Computed values

Ba₂LaSbO₆ (Fm-3m) (fixed Ba₂TbSbO₆ cell) was studied in HSE, where its calculated lowest direct bandgap equals 6.141 eV. Within GFN1-xTB (tight binding), WSSe (P3m1) (+1.5% biaxial strain in the (0001) plane, other dimensions held) (remark: doubtful: it relaxed to a cell whose proportions differ from the given one's by over 8%) is found to have a calculated lowest direct bandgap of 0.778 eV. Measurements on WSSe (alloy, P63/mmc) find an optical gap of 1.77 eV (1 layer, micro-photoluminescence peak). Within r²SCAN, CaPAsO₆ (P312) is found to have a calculated lowest direct bandgap of 5.351 eV. HgIn4P4S (R3m) was studied in HSE, where its calculated lowest direct bandgap equals 1.161 eV. CS14 (R-3m) (at 4.5 GPa) was studied in HSE06+D3(BJ), where its calculated lowest direct bandgap equals 3.143 eV. tetragonal scheelite BVO (uniaxial ε_[001] = -3%, ε⊥ = 0) was studied in GGA-PBEsol, where its calculated lowest direct bandgap equals 2.050 eV. Within HSE, HfSn₂PtSe₈ (P3m1) is found to have a calculated lowest direct bandgap of 1.642 eV. Within AM05, RbKZnTe (F-43m) is found to have a calculated lowest direct bandgap of 1.718 eV. TiMnIrGe (F-43m) was studied in HSE, where its calculated lowest direct bandgap equals 2.014 eV, its GH equals 137.9 GPa, its E_Hill equals 348.0 GPa, its stiffness matrix element C11 equals 413.4 GPa, its stiffness matrix element C12 equals 158.9 GPa and its stiffness matrix element C44 equals 145.5 GPa. K3Na2Br5 (I4/mmm) was studied in HSE, where its calculated lowest direct bandgap equals 5.294 eV. Within r2SCAN+rVV10, Bi₂SSeTe (Pm) is found to have a calculated lowest direct bandgap of 0.551 eV. Within evGW@r2SCAN, Ba₂AgLiTe₂F₂ (P-4m2) is found to have a calculated lowest direct bandgap of 3.699 eV and a median optical transition energy E_med of 6.623 eV.